Calculated properties

With PET-MAD-S 1.6 (machine-learned potential), we obtain for NbCu5 (space group P6322) a polycrystalline shear modulus in the Voigt-Reuss-Hill approximation of 51.05 GPa, a Hill Young's modulus E_H of 138.0 GPa, an elastic stiffness constant C11 of 250.9 GPa, an elastic stiffness constant C12 of 143.5 GPa, an elastic stiffness constant C13 of 86.51 GPa and an elastic stiffness constant C33 of 266.6 GPa.
Calculations on ordered W0.5Mo0.5S2 (space group P-6m2) (under uniaxial strain of +1% in the [0001] direction) with rev-vdW-DF2 yield a calculated E_gap of 0.93 eV. In experiments on unstrained W0.5Mo0.5S2 (alloy, P63/mmc), the band gap is 1.4 eV (photoluminescence at ambient conditions).
With PBE, we obtain for Si2GeO6 (space group C2) (+3.6% (001) biaxial strain, out-of-plane dimension fixed) (remark: doubtful) a reciprocal of the direction-averaged inverse hole effective mass of 3.485 m_0.
Calculations on marcasite RuP2 (biaxial ε_∥ = +3%, (100) plane) with GW (G0W0 from LDA) yield a calculated smallest valence-to-conduction band gap at the same k-point of 1.201 eV.